formula; space group; system; functional; remark; result; expt.
CrB-type SrSi; Cmcm; -; PBE; -; "lattice parameter along the a axis 4.811 Å; b 11.39 Å; c 4.047 Å; volumetric mass density 3.466 g/cm3; nearest-neighbor distance averaged over all atoms 2.876 Å; shortest center-to-vertex distance in the Sr coordination polyhedron 3.259 Å"; a = 4.826, b = 11.337, c = 4.052 Å (on the paper's own axes), density 3.47 g/cm³ (CrB type (CaSi isotype), single crystal, X-ray density)
ordered Ba₀.₅Ca₀.₅F₂; P4/mmm; +3% isotropic strain within the (001) plane; LDA; doubtful; directionally averaged hole effective mass (harmonic mean) 2.323 m_e; -
K₃HI₂; P4/mmm; cell parameters taken from Rb₃HI₂; PBE+D3(BJ); without LO-TO splitting; highest-frequency Γ mode without LO–TO splitting 627 1/cm; -
Al₃GaP₃As; Cm; +1% isotropic strain within the (001) plane; GLLB-SC; -; calculated VBM–CBM gap 2.4 eV; -
Fe₃Mo₃Ge₂; Pmmm; -; PBE; -; "near-Fermi-level density of states (DOS, window half-width ≈ 0.2 eV) 0.848 states/eV per atom; spin polarization P close to the Fermi level -30.42 %; maximum site-projected spin moment 2.334 Bohr magnetons"; -
Al₂AsPO₈; P222; (100) biaxial strain, ε∥ = -2.4%, ε⊥ = 0; PBE0@PBE; -; calculated minimum direct band gap 6.414 eV; -
NaNbN2; R-3m; +2% uniaxial strain along [1-100]; r2SCAN; -; "lattice parameter along the a axis 3.169 Å; c 16.80 Å; volumetric mass density 4.966 g/cm3; nearest-neighbor distance averaged over all atoms 2.205 Å; shortest center-to-vertex distance in the N coordination polyhedron 2.109 Å; longest center-to-vertex distance in the N coordination polyhedron 2.134 Å"; unstrained NaNbN2 (R-3m): a = 3.144, c = 16.942 Å (single crystal, single-crystal diffraction)
Ni₃Y₂La₂O₁₀; I4/mmm; -; r2SCAN; -; maximum site-projected spin moment 1.350 Bohr magnetons; -
PtSeTe; -; sheet, +1% biaxial strain in its plane; PBE+SOC; -; near-Fermi-level density of states (DOS, window half-width ≈ 0.2 eV) 0.335 states/eV per atom; -
CrCuNI; R3m; external pressure of 1 GPa; rev-vdW-DF2; not the ground state; cell volume per atom 17 Å³/atom; -
TaTiGeSi₃; C222; -; PBEsol; -; cell volume per atom 14 Å³/atom; -
LaLuAl2O6; I-42m; -; PBEsol; -; calculated minimum direct band gap 3.779 eV; -